Computed values

DFT (r2SCAN) run on Sr2GaRuO6 (C2/m) finished: V/N = 11.9 Å3/atom
r²SCAN+rVV10 run on CsNaSnI6 (P312) finished: V/N = 48.8 Å3/atom
DFT (r2SCAN) run on La3Cu2Ge3 (Cmcm, orthorhombic) finished: V/N = 23.3 Å3/atom
DFT (r2SCAN) run on SrPd2Pt (R-3m) finished: V/N = 19.3 Å3/atom
DFT (r2SCAN) run on Gd2MoO6 (I4_1/acd, tetragonal) finished: V/N = 13.4 Å3/atom
DFT (r2SCAN) run on Ba8Sr6Ir (R-3, rhombohedral) finished: V/N = 59.2 Å3/atom
DFT (r2SCAN) run on CsSbTeO6 (Imma, orthorhombic) finished: V/N = 14.9 Å3/atom
DFT (r2SCAN) run on CuTa2O6 (Pmmm) finished: V/N = 11.8 Å3/atom
r²SCAN+U run on NaAg2MnCl6 (P1, triclinic) finished: V/N = 23.4 Å3/atom
DFT (r2SCAN) run on ScFe2Pd8 (C2/m, monoclinic) finished: V/N = 14.9 Å3/atom
r²SCAN+U run on SrCr3O(PO4)3 (P2_1/m, monoclinic) finished: V/N = 12.0 Å3/atom
DFT (r2SCAN) run on Cs2HAsO4·2H2O (P2_1/c, monoclinic) finished: V/N = 14.4 Å3/atom; vs experiment: volume 14.18 Å³/atom (100 K, diffraction)